Simulation summary

Hf1 Mg1 N2 (space group R-3m, No. 166), at a pressure of 7.5 GPa by r2SCAN meta-GGA (remark: without LO-TO splitting) -> maximum zone-center phonon frequency (no LO-TO splitting) 691 cm-1
Cd4 S3 Se1 (space group Cm, No. 8) by r2SCAN meta-GGA -> mean high-frequency relative permittivity 5.646, polarization-averaged long-wavelength refractive index 2.376; vs observed: CdSe0.25S0.75 (alloy, P63mc): refractive index = 2.32 (film, transmission)
C4 Ta1 Ti4 (space group I4/m, No. 87) by DFT-LDA -> average volume per atom 11 Å³/atom
SnGe2C (space group Pmm2) by DFT-LDA -> near-Fermi-level density of states (DOS, window half-width ≈ 0.4 eV) 0.237 states/eV per atom
Ir4 Pb1 Sn7 (space group P-43m, No. 215) by PET-MAD-S 1.6 (machine-learned potential) -> average volume per atom 22 Å³/atom
Ba1 S4 Sr3 (space group Cmmm, No. 65) by DFT-LDA -> average volume per atom 27 Å³/atom
ferroelectric lithium metaniobate, -1% equibiaxial strain in (11-20) by DFT (PBEsol) -> elastic strain energy 1.635 meV per atom, average in-plane normal stress (+ tensile, − compressive) -2.530 GPa
Au1 Si1 Y1 (space group P-6m2, No. 187) by HSE06 hybrid DFT -> near-Fermi-level density of states (DOS, window half-width ≈ 0.2 eV) 0.366 states/eV per atom, mean Fermi speed 7.467 10⁵ m/s